First-principles data

Neutral antisite lanthanum on the yttrium sublattice (site 3 of 3) in LaY3O6 [P3m1] (30-atom cell, chemical potentials of the pure elements) was studied in MACE-MPA-0 (machine-learned potential), where its formation energy equals 0.20 eV. A (11-20) slab of WZ AlAs (12.1 Å thick layer) was studied in MS2, where its ionization energy equals 5.66 eV. In experiments on AlAs (F-43m), the ionisation energy is 6 eV. Al substituting for Pt in PtSeTe [P3m1] (1 in 9) was studied in rev-vdW-DF2, where its lattice constant a equals 3.917 Å, its lattice constant c equals 5.168 Å, its mean distance from the doped site to its 6 nearest neighbours equals 2.649 Å and its change in volume per atom equals 1.003 %. A (1 1 0) slab of GeSe2 [I-42d] (8.5 Å thick layer) was studied in PBE, where its electron affinity equals 4.62 eV. Within PBE+D3, a (11-20) slab of Ga2AlP2As [P3m1] (3.9 Å thick layer) is found to have an electron affinity of 3.59 eV. Within PBEsol, a (0001) slab of trigonal Te (9.9 Å thick layer) is found to have a work function of 4.39 eV. Experimentally, Te (P3121) has a work function of 4.73 eV (approximate, photoelectric threshold). A (1 1 1) slab of CaF2 [Fm-3m] (15.7 Å thick layer) was studied in PBEsol, where its calculated smallest direct gap equals 7.056 eV. Measurements on bulk CaF2 (Fm-3m) find a smallest direct gap of 12.1 eV (far-UV reflectance). A (0 0 1) slab of ordered PdGe0.5Si0.5 [P21] (16.1 Å thick layer) was studied in PBE (remark: doubtful: the cells may differ in a second way, such as a distortion that only some of them made, so their differences needn't come from the stated change), where its surface energy equals 0.72 J/m2. The (11-20) surface of InAlAsSb [P3m1] (6.5 Å film) was studied in HSE06, where its calculated smallest direct gap equals 1.629 eV. A sheet of ordered SnS1.5Se0.5 [Cm] (4-layer stack) was studied in PBE+D3 (remark: doubtful), where its ionization energy equals 5.99 eV. CrFeBr6 [R3] was studied in rev-vdW-DF2 (remark: not the ground state), where its formation energy equals -0.84 eV/atom. Within PBE, Ni4MnAl3 [Im-3m] (remark: not the ground state) is found to have a density of states within about 0.4 eV of the Fermi level of 0.585 states/eV per atom, a spin polarisation near the Fermi level of -24.38 % and a largest spin moment on one atom of 3.140 μB. Within PW91, Sc3GaO6 [R-3] (remark: doubtful: it includes the strain energy of another functional's geometry) is found to have a formation energy of -3.07 eV/atom. A neutral Si vacancy in GeSiO4 [P21] (24-atom cell) was studied in LDA, where its net spin moment of the cell equals 4 μB and its largest spin moment on one atom equals 0.903 μB. Within PBEsol, In2Ga3PAs4 [I-4m2] is found to have a lowest optical phonon at the zone centre (negative if imaginary) of 48.44 cm⁻¹. Within rev-vdW-DF2, NbMoSe4 [P-6m2] (remark: doubtful) is found to have a density of states within about 0.4 eV of the Fermi level of 0.397 states/eV per atom. A neutral vacant barium site (site 3 of 3) in γ-Ba4Ta2O9 [P63/m] (calculated in a cell of 30 atoms) was studied in PBEsol, where its net spin moment of the cell equals 1.992 μB and its largest spin moment on one atom equals 0.192 μB. Within PBE, a (1 0 0) slab of TaWSi4 [C2/m] (16.0 Å thick layer) (remark: doubtful: it includes the strain energy of another functional's geometry) is found to have a surface energy of 2.21 J/m2. The (101) surface of γ-TiCu [P4/nmm] (8.3 Å film) was studied in BLYP, where its work function equals 3.95 eV. Within PET-OMat-S (machine-learned potential), HgCdSTe [R3m] is found to have a formation energy of -0.33 eV/atom. Neutral antisite tellurium on the selenium sublattice (site 4 of 6) in HfTaSe3Te [Pm] (calculated in a cell of 24 atoms) was studied in PBE, where its density of states within about 0.4 eV of the Fermi level equals 0.418 states/eV per atom. Within r2SCAN, a (11-20) slab of Ge2SiC [P3m1] (5.3 Å thick layer) (remark: doubtful: it includes the strain energy of another functional's geometry) is found to have a surface energy of 0.72 J/m2. A neutral vacant gallium site in a sheet of GaSe (calculated in a cell of 36 atoms) was studied in PBEsol, where its largest spin moment on one atom equals 0.017 μB. Within PBEsol, TiCrN2 [P4/mmm] is found to have a density of states within about 0.4 eV of the Fermi level of 0.502 states/eV per atom, a spin polarisation near the Fermi level of 20.85 % and a largest spin moment on one atom of 2.277 μB.